We ran DFT-PBEsol on a nanosheet of InS (indium sulfide) (in-plane ε<sub>xx</sub> = ε<sub>yy</sub> = +0.75%) (remark: without LO-TO splitting) and found that its highest zone-center phonon is 286 cm-1.
When rhombohedral YInO<sub>3</sub> (yttrium indium oxide) (R32) is calculated with DFT-PBEsol (remark: without LO-TO splitting), the highest zone-center phonon is 580 cm-1. Experimentally, YInO3 (P63cm) has a highest zone-centre phonon of 611 cm⁻¹ (powder, 295 K, Raman).